First-principles data

| formula | symmetry | system | experiment | theory | remark | result |
|---|---|---|---|---|---|---|
| Y3Lu3Al2N | Fmm2 | - | - | hybrid DFT (HSE06) | - | formation energy per atom -0.61 eV per atom |
| VZrHfS6 | Cm | magnetic ordering: ferromagnetic | - | DFT (LDA) | - | magnetic moment per atom 0.11 μ_B/atom |
| Ni2Au3Ca | P6/mmm | fixed BaAu3Ni2 cell | - | SevenNet-0 (machine-learned potential) | - | shear modulus (VRH average) 29.53 GPa; Young's modulus E in the Hill approximation 79.73 GPa; second-order elastic constant C11 125.5 GPa; second-order elastic constant C12 63.78 GPa; second-order elastic constant C13 63.98 GPa; second-order elastic constant C33 170.4 GPa |
| ordered CsEuP0.5As0.5 | P4mm | fixed Cs2Ca2PAs cell | - | hybrid DFT (HSE06) | - | maximum site-projected spin moment 6.721 Bohr magnetons |
| ordered Hg0.4Cd0.6Se0.8Te0.2 | Imm2 | -1% (100) biaxial strain | - | DFT (r2SCAN) | - | unit-cell edge length a 4.471 Å; b lattice parameter 4.384 Å; lattice constant c 30.69 Å; density 6.524 g/cm^3; average distance from each atom to its closest neighbor 2.677 Å; minimum first-shell distance around Cd 2.652 Å |
| TaZrK2N6 | I4/mmm | - | - | DFT (r2SCAN) | - | D(E) averaged from about 0.4 eV below to about 0.4 eV above E_F 1.001 states/eV per atom |
| Bi2ZnZr6 | P-62m | - | - | AM05 | - | calculated energy band gap 0.00 eV |
| KHgBr3 | Pm-3m | - | KHgBr3 (phase not stated): formation enthalpy -550.2 kJ/mol | DFT (r2SCAN) | - | formation energy per atom -1.17 eV per atom |
| NiO | R-3m | +1.5% strain along [1-100], no Poisson relaxation | unstrained NiO (rhombohedral, R-3m): ordered moment 2 μB (for Ni, neutron diffraction) | RS-DDH | - | maximum site-projected spin moment 1.588 Bohr magnetons |
| ordered Ti2Sn0.5Si0.5C | P-6m2 | -0.5% uniaxial strain parallel to [11-20] | - | DFT-PBEsol | - | D(E) averaged from about 0.2 eV below to about 0.2 eV above E_F 0.399 states/eV per atom; E_strained − E_unstrained 0.274 meV per atom; uniaxial stress (tension positive) -1.256 GPa |
| MnS6F2 | C2/m | - | - | MS2 | - | maximum site-projected spin moment 4.432 Bohr magnetons |
| C5H6N2O4 | P-1 | +1% (010) biaxial strain | - | HSE06+D3 | - | calculated direct band gap 5.001 eV |
| Si2H2Cl4 | P21/c | +0.5% uniaxial strain parallel to [001] | - | RS-DDH | - | calculated direct band gap 7.464 eV |
| MnNb2O6 | P42/mnm | - | - | r2SCAN+rVV10 | - | formation energy per atom -2.77 eV per atom |
| TaAs2 | C2/m | -1% (001) biaxial strain | - | DFT-PBEsol | - | volume 17.4 Å3/atom |
| Sr4GeSeI2 | P2/m | - | - | TASK | - | threshold energy for strong absorption (10 per micrometer) 2.249 eV; reflectance (589 nm) 19.37 %; real refractive index (589 nm) 2.522; extinction coefficient κ (λ = 589 nm) 0.327; real refractive index (193 nm) 1.945; extinction coefficient κ (λ = 193 nm) 0.872 |
| ZnNiMn2C | P4/mmm | - | - | PET-OMat-S (machine-learned potential) | - | shear modulus (VRH average) 78.46 GPa; Young's modulus E in the Hill approximation 202.1 GPa; second-order elastic constant C11 321.1 GPa; second-order elastic constant C12 94.03 GPa; second-order elastic constant C13 70.77 GPa; second-order elastic constant C33 316.7 GPa |
| Al3AgTi | P3m1 | external pressure of 15 GPa | - | LAK | - | D(E) averaged from about 0.2 eV below to about 0.2 eV above E_F 0.511 states/eV per atom |
| Sc2Ru4GaZn | P4/mmm | - | - | PET-MAD-S 1.6 (machine-learned potential) | - | frequency of the lowest Γ-point optical mode (negative values denote imaginary frequencies) 58.79 cm⁻¹ |
| AuS2TaO7 | Cmcm | fixed AgS2TaO7 cell | - | r2SCAN+D3(BJ) | - | average distance from each atom to its closest neighbor 1.688 Å; avg. NN distance at the Au site (4 neighbors) 2.426 Å |
| Sn2NiCu4Ag | Pm | - | - | BLYP | - | D(E) averaged from about 0.2 eV below to about 0.2 eV above E_F 0.374 states/eV per atom |
| BiSn2Au4Sb | P2 | - | - | PET-MAD-S 1.6 (machine-learned potential) | - | bulk modulus B_0 84 GPa |
| ordered SnS0.2SeTe0.8 | P3m1 | -2% (0001) biaxial strain | - | DFT (LDA) | - | D(E) averaged from about 0.4 eV below to about 0.4 eV above E_F 0.318 states/eV per atom |
| ZnUBa2O6 | Fm-3m | +4.5% (001) biaxial strain | - | hybrid DFT (HSE06) | - | calculated direct band gap 3.569 eV |
| Bi8Fe3Y4 | P-4m2 | - | - | DFT-PBE | - | magnetic moment per atom 0.14 μ_B/atom |
| NiAs-type CrTe | P63/mmc | - | ordered moment 2.45 μB (NiAs type, for Cr), magnetic anisotropy constant -0.15 MJ/m³ (hexagonal, 283 K, K1) | DFT-PBEsol | - | D(E) averaged from about 0.2 eV below to about 0.2 eV above E_F 0.722 states/eV per atom; average band velocity magnitude at E_F 3.748 10⁵ m/s; spin polarisation near the Fermi level 42.93 %; maximum site-projected spin moment 3.226 Bohr magnetons; MCA energy (positive for easy-axis anisotropy) -0.057 meV per atom; uniaxial magnetocrystalline anisotropy constant K_u (positive for easy axis) -0.439 MJ/m³ |
| Ga2Sn4BiAs | Aem2 | +3.6% biaxial strain in the (001) plane | - | DFT (r2SCAN) | - | D(E) averaged from about 0.4 eV below to about 0.4 eV above E_F 0.143 states/eV per atom; E_strained − E_unstrained 16.12 meV per atom; ⟨σ_∥⟩ (tension positive) 2.133 GPa |
| TaSSe | R3m | fixed ReSSe cell | - | r2SCAN+rVV10 | doubtful: it relaxed to a cell whose proportions differ from the given one's by over 8% | D(E) averaged from about 0.2 eV below to about 0.2 eV above E_F 0.707 states/eV per atom; average band velocity magnitude at E_F 2.943 10⁵ m/s |
| Ir2TiWO8 | Cmm2 | +1% (100) biaxial strain | - | DFT (r2SCAN) | - | d_max from O to its first coordination shell 2.121 Å; lattice strain Δd/d_0 of the (100) planes -0.481 % |
| RbGeCl3 | Amm2 | - | RbGeCl3 (P21/m): volume 30.86 Å³/atom (diffraction) | DFT (r2SCAN) | - | volume 29.2 Å3/atom |
| Pb2GaFe5 | I4/mmm | - | - | PET-OMat-S (machine-learned potential) | - | bulk modulus B_0 79 GPa |
| C5H4N2O2 | P21/m | external pressure of 3 GPa | - | r2SCAN+D3(BJ) | without LO-TO splitting | highest optical phonon frequency at Γ 3317 cm⁻¹ |